{"compound": "rhombohedral intermetallic Pt2Cu3Al2", "space_group": "#160", "system": "(11-20) slab, 4.1 Å film", "method": "DFT (PBEsol)", "surface formation energy [J/m²]": 1.8}
{"compound": "orthorhombic TaAsSe", "space_group": "#71", "method": "r2SCAN meta-GGA", "N(E) within ~0.4 eV of EF [states/eV per atom]": 0.446}
{"compound": "MgAg2SiTe4", "space_group": "I-42m", "system": "(100) surface, 9.4 Å film", "method": "HSE06 hybrid DFT", "remark": "doubtful: the cells may differ in a second way, such as a distortion that only some of them made, so their differences needn't come from the stated change", "computed band gap [eV]": 1.3}
{"compound": "trigonal Nb2WSi3C6", "space_group": "#156", "system": "As(C) defect (site 1 of 6), 1 in 24", "method": "vdW-DF2", "substitutional energy [eV]": 2.6}
{"compound": "Li2MgZnN2", "space_group": "R3m", "method": "PET-OMat-S (machine-learned potential)", "lowest Γ-point phonon frequency excluding acoustic modes (imaginary reported as negative) [cm⁻¹]": 193.2}
{"compound": "tetragonal intermetallic CaRh2Al2", "space_group": "#127", "system": "(100) slab, 3.7 Å film", "method": "BEEF-vdW", "surface formation energy [J/m²]": 1.8}
{"compound": "monoclinic zinc tantalum oxide Zn3Ta2O8", "space_group": "#15", "system": "Lu(Ta) defect, 1 in 4", "method": "HSE06 hybrid DFT", "remark": "doubtful: the cell isn't fully relaxed", "computed widest band gap in the vicinity of the Fermi level [eV]": 2.953, "computed electronic gap between occupied and empty levels [eV]": 1.710, "total spin moment ms of the cell [μB]": 2, "maximum local spin moment [μB]": 0.842, "expt.": "undoped Zn3Ta2O8 (C2/c): band gap = 4.5 eV (powder, UV-Vis diffuse reflectance)"}
{"compound": "cubic Mn2GeS4", "space_group": "#227", "method": "DFT-LDA", "remark": "doubtful: the result may owe much to the strain of another method's geometry", "maximum local spin moment [μB]": 3.873, "expt.": "Mn2GeS4 (orthorhombic, Pnma): ordered moment = 4.7 μB (for Mn, 4.2 K)"}
{"compound": "monoclinic yttrium tungsten nitride YWN3", "space_group": "#6", "method": "DD-RSH-CAM", "computed widest band gap in the vicinity of the Fermi level [eV]": 2.191, "computed electronic gap between occupied and empty levels [eV]": 2.191}
{"compound": "intermetallic Ta4VMo", "system": "slab model of the (110) surface, about 9 Å thick, with Ti for the outermost V", "method": "HSE06 hybrid DFT", "N(E) within ~0.2 eV of EF [states/eV per atom]": 0.844}
{"compound": "orthorhombic Ba2In2O5", "method": "vdW-DF2", "computed widest band gap in the vicinity of the Fermi level [eV]": 0.911, "computed electronic gap between occupied and empty levels [eV]": 0.911, "expt.": "optical gap = 2.94 eV (at an unstated temperature, by diffuse reflectance spectroscopy, on a polycrystal)"}
{"compound": "KCd4P3", "space_group": "R-3m", "system": "Zn substituting for Cd (3-fold site), 1 in 16", "method": "r2SCAN meta-GGA", "substitutional energy [eV]": -0.2}
{"compound": "HfV2O7", "space_group": "Pa-3", "system": "C substituting for O (next to 2 V), 1 in 28", "method": "r2SCAN+D3(BJ)-ATM", "total spin moment ms of the cell [μB]": 2}
{"compound": "orthorhombic ruthenium nickel indium silicide RuNi3InSi7", "space_group": "#36", "system": "far pair", "method": "rev-vdW-DF2", "remark": "doubtful: it includes the strain energy of another functional's geometry", "energy of the pair relative to the two isolated defects [eV]": -0.254}
{"compound": "Ga2Al3As2Sb3", "space_group": "R3m", "system": "(11-20) surface, 8.4 Å film", "method": "TASK", "EA [eV]": 3.6}
{"compound": "Ba3In2WO9", "space_group": "P-3m1", "system": "neutral Ba vacancy (site 2 of 2), 45-atom cell, from the pure elements", "method": "HSE06 hybrid DFT", "remark": "doubtful: it includes the strain energy of another functional's geometry", "formation energy [eV]": 9.1}